Calculated properties

Q: What does LDA give for cubic silver tantalate (lattice fixed to that of KTaO3)?
A: The calculated VBM–CBM gap is 1.46 eV.

Q: What does GGA-PBEsol give for CdZn3S4 (Pm) (on the lattice of CdZn3Se4)?
A: The calculated VBM–CBM gap is 1.20 eV.
When Cd0.25Zn0.75S (alloy, P63mc) is measured, the band gap is 3.2 eV (film, optical absorption).

Task: estimate the HSE06@PBE result for monoclinic HfGeSi4N8 (#6).
Answer: calculated VBM–CBM gap 4.07 eV

Q: What does HSE give for rock-salt YbSe (Fm-3m) (remark: 4f levels left out)?
A: The calculated VBM–CBM gap is 2.62 eV.
In the lab, it shows a band gap of 1.45 eV (upper end of a quoted experimental range).

Q: What does GGA-PBEsol give for monoclinic Mg2CdZnSe4 (#8)?
A: The calculated VBM–CBM gap is 1.40 eV.

Task: estimate the HSE06@PBE result for gamma-potassium nitrate (under uniaxial strain of +3% in the [1-100] direction).
Answer: calculated VBM–CBM gap 5.09 eV

Task: estimate the GGA-PBEsol result for rhombohedral TaNb3WC5 (#160).
Answer: calculated VBM–CBM gap 0.00 eV

Q: What does GW (G0W0 from PBE) give for β-copper(I) chloride?
A: The calculated VBM–CBM gap is 1.28 eV.
In experiments on CuCl (F-43m), the band gap is 3.4 eV (0 K).

Q: What does HSE06@PBE give for rhombohedral AgLaNCl (#160) (+3% (0001) biaxial strain, out-of-plane dimension fixed)?
A: The calculated VBM–CBM gap is 2.72 eV.

Task: estimate the PBE0 result for monoclinic Al6P4SbAs (#8).
Answer: calculated VBM–CBM gap 2.51 eV

Task: estimate the vdW-DF-C09 result for TaCo (P-6m2).
Answer: calculated VBM–CBM gap 0.00 eV

Q: What does PW91 give for LiBaP (P-6m2) (on the lattice of LiBaAs)?
A: The calculated VBM–CBM gap is 0.74 eV.

Task: estimate the rSCAN result for monoclinic Hf2ZrTiN4 (#8) ((010) in-plane biaxial strain of +3%).
Answer: calculated VBM–CBM gap 0.00 eV

Task: estimate the rev-vdW-DF2 result for trigonal Zn2SnTe3 (#156).
Answer: calculated VBM–CBM gap 0.42 eV

Task: estimate the GW (G0W0 from PBE) result for monoclinic WMoS4 (#6) ((001) in-plane biaxial strain of +0.5%).
Answer: calculated VBM–CBM gap 1.23 eV
As measured, unstrained WMoS4 (alloy, P63/mmc) has a band gap of 1.4 eV (photoluminescence at ambient conditions).

Task: estimate the GGA-PBEsol result for orthorhombic TiNb3O8 (#71) (-3% (001) biaxial strain, out-of-plane dimension fixed).
Answer: calculated VBM–CBM gap 0.00 eV

Q: What does GGA-PBEsol give for orthorhombic Al2SiO5 (#58) (under uniaxial strain of +4.5% in the [001] direction)?
A: The calculated VBM–CBM gap is 4.61 eV.
Experimentally, unstrained Al2SiO5 (andalusite, Pnnm) has a band gap of 9.2 eV (300 K, normal-incidence specular reflectance).

Q: What does GGA-PBEsol give for orthorhombic Hf2SnGeO8 (#71) (+2.4% uniaxial deformation along [100], cell otherwise fixed)?
A: The calculated VBM–CBM gap is 1.75 eV.

Task: estimate the GGA-PBE result for rhombohedral Ga3ScO6 (#148) (R-3 ordering, 29% unlike pairs).
Answer: calculated VBM–CBM gap 3.07 eV

Q: What does r2SCAN0 give for cubic ScAl3N4 (#221) (under uniaxial strain of +1% in the [110] direction)?
A: The calculated VBM–CBM gap is 4.46 eV.

Q: What does r²SCAN give for TaVMoO8 (Cm) (at 7.5 GPa)?
A: The calculated VBM–CBM gap is 1.33 eV.

Q: What does GGA-PBEsol give for monoclinic HfTi2VSi8 (#6)?
A: The calculated VBM–CBM gap is 0.00 eV.

Q: What does GLLB-SC give for W4SeS7 (R3m) (-0.5% biaxial strain in the (0001) plane)?
A: The calculated VBM–CBM gap is 1.40 eV.

Task: estimate the LAK result for tetragonal sodium bismuth sulfide (#141) ((001) in-plane biaxial strain of +1%).
Answer: calculated VBM–CBM gap 1.34 eV
When NaBiS2 (alloy, Fm-3m) is measured, the band gap is 1.4 eV (nanostructure, optical absorption).

Task: estimate the PBE+D4 result for trigonal GaAlAsSb (#156) ((0001) in-plane biaxial strain of -2%).
Answer: calculated VBM–CBM gap 0.35 eV

Q: What does PBE+D3(BJ) give for rhombohedral InGaAl2O6 (#146) ((0001) in-plane biaxial strain of +1.5%)?
A: The calculated VBM–CBM gap is 3.05 eV.

Q: What does GW (G0W0 from PBEsol) give for GeSb2S4 (R3m) (at 6 GPa) (remark: doubtful: the step to a band edge, which was taken from another method's bands, may not hold here)?
A: The calculated VBM–CBM gap is 0.26 eV.

Task: estimate the rSCAN result for orthorhombic SnPbSi2Ge4 (#42).
Answer: calculated VBM–CBM gap 0.00 eV

Task: estimate the HSEsol result for monoclinic bismuth telluride (#15).
Answer: calculated VBM–CBM gap 0.37 eV
When Bi2Te3 (R-3m) is measured, the band gap is 0.15 eV (0 K).

Q: What does r²SCAN give for hexagonal TaMoC2 (#187) (at 3 GPa)?
A: The calculated VBM–CBM gap is 0.00 eV.

Task: estimate the HSE06@PBE result for a freestanding sheet of InGaSSe.
Answer: calculated VBM–CBM gap 2.19 eV

Task: estimate the GGA-PBEsol result for rhombohedral CoPt2Ni (#160).
Answer: calculated VBM–CBM gap 0.00 eV